First-principles data

Crystal; Space group; System; experiment; Method; Remark; Highest zone-center phonon [cm-1]
CsRbAuI (cesium rubidium gold iodide); F-43m; -; -; PET-MAD-S 1.6+D3(BJ) (machine-learned potential); without LO-TO splitting; 77
Cd2Zn2S3Se; Pmm2; -; -; DFT-PBEsol; without LO-TO splitting; 305
Ca2VO4 (calcium vanadium oxide); I4/mmm; -; -; DFT-PBEsol; without LO-TO splitting; 669
Si2Ge3C; Imm2; at 5 GPa; -; SevenNet-0 (machine-learned potential); "doubtful: it relaxed to a cell whose proportions differ from the given one's by over 8%; without LO-TO splitting"; 622
MgCaZn3O5 (magnesium calcium zinc oxide); Imm2; -; -; DFT (r2SCAN); without LO-TO splitting; 596
K4H3F; I4/mmm; external pressure of 1.5 GPa; -; DFT (r2SCAN); without LO-TO splitting; 705
Heusler ScCu2In; -; +2% (001) biaxial strain; -; HSE12s; without LO-TO splitting; 237
orthorhombic CaGeO3 perovskite; -; +1% [001] uniaxial strain, lateral dimensions fixed; -; DFT-PBEsol; without LO-TO splitting; 740
intermetallic CaLaCuGa; F-43m; -; -; hybrid DFT (HSE06); without LO-TO splitting; 177
AgAlSe2; P3m1; +1.5% uniaxial strain along [1-100]; -; DFT-PBEsol; without LO-TO splitting; 357
2H-ScCuO2; P63/mmc; -2% uniaxial strain along [1-100]; -; r²SCAN+D3(BJ)-ATM; without LO-TO splitting; 754
Cd4MgSeTe4; I-4m2; -; -; DFT (r2SCAN); without LO-TO splitting; 274
half-Heusler TiCoSb; F-43m; -1% [110] uniaxial strain; unstrained TiCoSb (half-Heusler, F-43m): highest zone-centre phonon 264 cm⁻¹ (300 K, Raman spectroscopy); DFT (r2SCAN); without LO-TO splitting; 266
HfZr2O; Cmmm; -; -; DFT (r2SCAN); without LO-TO splitting; 523
SnGeSb2Se5; R3m; -; -; rVV10; without LO-TO splitting; 192
SrAg5; P6/mmm; -; -; DFT (LDA); without LO-TO splitting; 230
ordered Ti0.5Hf0.5Cr2; F-43m; -; -; hybrid DFT (HSE06); without LO-TO splitting; 369
intermetallic RuAgGaAl; F-43m; -; -; hybrid DFT (HSE06); without LO-TO splitting; 258
Hg3ZnSe2Te2; R3m; -; -; PET-MAD-S 1.6 (machine-learned potential); without LO-TO splitting; 188
ordered CdSe0.5Te0.5; I-42d; external pressure of 1.5 GPa; -; bond-order (force field); without LO-TO splitting; 232
V2SiO5; I41/amd; -4.5% [001] uniaxial strain; -; DFT-PBEsol; without LO-TO splitting; 967
SnTe3 (tin telluride); P4/mmm; -; -; SevenNet-0 (machine-learned potential); without LO-TO splitting; 75
Na2PtO2 (sodium platinum oxide); P-3m1; in the unit cell of Na2NiO2; -; DFT (r2SCAN); without LO-TO splitting; 447
WGe2; I4/mmm; +1.5% uniaxial strain along [100], other dimensions held; -; BEEF-vdW; without LO-TO splitting; 257